## monoclinic WO3 [P21/c], +1% uniaxial strain along [100]
PBE results
lattice constant a: 7.810 Å
lattice constant b: 7.548 Å
lattice constant c: 7.817 Å
density: 6.683 g/cm³
mean distance to the nearest neighbour: 1.822 Å
shortest distance from O to its first shell of neighbours: 1.793 Å
measured: WO3 (monoclinic, P21/c): a = 7.297, b = 7.528, c = 7.68 Å (powder, P21/n setting, XRD Rietveld refinement, on the paper's own axes); unstrained WO3 (P21/c): density 7.16 g/cm³ (specific gravity)

## ordered Zr0.5Ti0.5N [P4/mmm], -1% uniaxial strain along [001]
PBE results
density of states within about 0.2 eV of the Fermi level: 0.401 states/eV per atom
mean Fermi velocity: 7.570 10⁵ m/s

## Ag2TaNbO6 [R3], -1% biaxial strain in the (0001) plane
PBE results
strain normal to the (0001) plane: 0.976 %

## SnSb2Se2Te2, 2D sheet
r2SCAN results
remark: doubtful
ionization potential: 4.64 eV

## L10 FePd [P4/mmm], at 7.5 GPa
PET-OMat-S (machine-learned potential) results
lowest optical phonon at the zone centre (negative if imaginary): 207.8 cm⁻¹

## NiMoP2 [P63/mmc], +2.4% uniaxial strain along [0001]
PBE results
lowest optical phonon at the zone centre (negative if imaginary): 113.4 cm⁻¹

## MoVS4 [P-3m1], -1% uniaxial strain along [1-100]
PBE results
magnetic moment: 0.11 μB/atom

## Fe3Ni2 [C2/m], -2.25% uniaxial strain along [001]
WC results
density of states within about 0.2 eV of the Fermi level: 1.157 states/eV per atom
spin polarisation near the Fermi level: -33.00 %
largest spin moment on one atom: 2.447 μB
measured: unstrained Fe0.6Ni0.4 (alloy, Fm-3m): ordered moment 2.44 μB (polycrystal, for Fe, 298 K, disordered, neutron scattering)

## KBiHf2O6 [Pmm2], -1.5% uniaxial strain along [010]
SCAN results
remark: doubtful
hole mass (harmonic mean over directions): 1.701 m_e

## W3Pt [Cmmm], at 4.5 GPa
r2SCAN results
volume: 15.5 Å³/atom

## Al4PN3 [P-43m]
r2SCAN results
formation energy: -1.14 eV/atom

## PbBr2 [R-3m]
rev-vdW-DF2 results
density: 5.714 g/cm³
mean distance to the nearest neighbour: 3.058 Å
lattice constant a: 4.427 Å
lattice constant c: 18.85 Å
mean distance from the Br site to its 3 nearest neighbours: 3.058 Å
measured: PbBr2 (orthorhombic, Pnma): density 6.69 g/cm³ (298 K)

## TeMoO6 [Pmm2]
LDA results
remark: doubtful
density of states within about 0.2 eV of the Fermi level: 0.140 states/eV per atom

## TaMoS3Se [P3m1], +2% biaxial strain in the (0001) plane
rev-vdW-DF2 results
density of states within about 0.2 eV of the Fermi level: 0.433 states/eV per atom
energy relative to the unstrained cell: 11.79 meV/atom
mean in-plane stress, positive in tension: 4.648 GPa

## Hf2PbC MAX phase
MACE-MPA-0 (machine-learned potential) results
volume: 17.9 Å³/atom

## akimotoite (MgSiO3) [R-3]
SevenNet-0 (machine-learned potential) results
volume: 9.1 Å³/atom
measured: volume 8.75 Å³/atom (diffraction)